1. tetragonal lanthanum platinum lead silicide LaPtPb2Si (#107), uniaxial ε_[110] = +2.4%, ε⊥ = 0: HSE12 DOS near EF (about ±0.2 eV) 0.244 states/eV per atom
2. tetragonal GdSbO4 (#88): HSE12 CBM effective mass 0.41 m₀
3. triclinic C14H14N4O6 (#2): rVV10 theoretical Eg 1.8 eV
4. tetragonal tungsten cobalt silicide WCo3Si5 (#119), (001) biaxial strain, ε = +0.8%: r2SCAN unit-cell edge length a 3.836 angstrom, cell length c 16.20 angstrom, mass density 6.980 g/cm3, mean nearest-neighbour (NN) spacing 2.331 angstrom, shortest W–X distance (X in the first shell) 2.348 angstrom, maximum first-shell bond length around tungsten 2.348 angstrom
5. CuAu-ordered GaP0.5As0.5: PBEsol cell volume per atom 21 Å3/atom
6. orthorhombic ordered Cd0.6Zn0.4Se (#44): r2SCAN0 theoretical smallest valence-to-conduction band gap at the same k-point 2.683 eV; vs experimental value: Cd0.6Zn0.4Se (alloy, hexagonal wurtzite, P63mc): band gap 2.2 eV (film, 300 K, optical transmission)
7. tetragonal Nb-Mo compound NbMo8 (#139), (001) biaxial strain, ε = +1%: r2SCAN unit-cell edge length a 9.593 angstrom, cell length c 3.146 angstrom, mass density 9.872 g/cm3, mean nearest-neighbour (NN) spacing 2.727 angstrom, shortest Mo–X distance (X in the first shell) 2.701 angstrom, maximum first-shell bond length around molybdenum 2.781 angstrom
8. orthorhombic Co-Pd-Ni compound CoPdNi (#44), (001) biaxial strain, ε = +1.6%: SOGGA net magnetization 0.9 Bohr magnetons per atom
9. ZrCrIr6 (P4/mmm), on the lattice of TaCrIr6: PBEsol DOS near EF (about ±0.2 eV) 0.656 states/eV per atom, spin polarization around the Fermi energy 24.24 %, largest local magnetic moment (spin contribution) 0.826 μ_B
10. rhombohedral In5CuSe6S2 (#160): PET-MAD-S 1.6 (machine-learned potential) lowest zone-centre optic mode frequency (negative when imaginary) 43.78 1/cm
11. rhombohedral In2Al2N3Sb (#160): LDA (remark: doubtful: it includes the strain energy of another functional's geometry) E_f -0.8 eV per atom
12. Cu3AgGa2Al2Te8 (C2): r2SCAN cell volume per atom 28 Å3/atom
13. tetragonal V-Mn-Fe compound VMnFe (#129): MACE-MPA-0 (machine-learned potential) cell volume per atom 12 Å3/atom
14. triclinic H3Se2 (#1): HSE06+D3 CBM effective mass 0.59 m₀
15. rhombohedral hafnium titanium tantalum nitride HfTi2Ta2N5 (#166): AM05+SOC (remark: doubtful) DOS near EF (about ±0.2 eV) 0.376 states/eV per atom
16. monoclinic C2H3AuClN (#11), 0.5 GPa: PET-OMat-S+D3(BJ) (machine-learned potential) cell volume per atom 13 Å3/atom